Simulation summary

| crystal | space group | case | functional | result | measured |
|---|---|---|---|---|---|
| vacancy-ordered double perovskite Cs2TeBr6 | Fm-3m | +1.5% uniaxial strain along [001], other dimensions held | GLLB-SC | computed band gap 3.56 eV | unstrained Cs2TeBr6 (Fm-3m): optical gap 2.68 eV (powder, UV-visible absorption) |
| Sr2IrAl2 | C2/m | on the lattice of Sr2IrGa2 | PBEsol+SOC | density of states within about 0.2 eV of the Fermi level 0.656 states/eV per atom | - |
| Mg4Sn4Te3SSe4 | P1 | - | GLLB-SC | mean electron effective mass 0.33 m_e | - |
| cubic BaBiHgNa | #216 | +1.5% biaxial strain in the (111) plane | r2SCAN | volume 34.2 Å³/atom | - |